antifluorite Na2S (space group Fm-3m), +0.5% biaxial strain in the (001) plane by GGA-PBE => atomic volume 23.7 Å³/atom [experiment: unstrained Na2S (Fm-3m): volume 23.39 Å³/atom (diffraction)]
shandite Ni₃Pb₂S₂, (0001)-plane biaxial strain: -2% by PET-OMat-S (machine-learned potential) => atomic volume 17.8 Å³/atom [experiment: unstrained Ni3Pb2S2 (R-3m): volume 17.51 Å³/atom (diffraction)]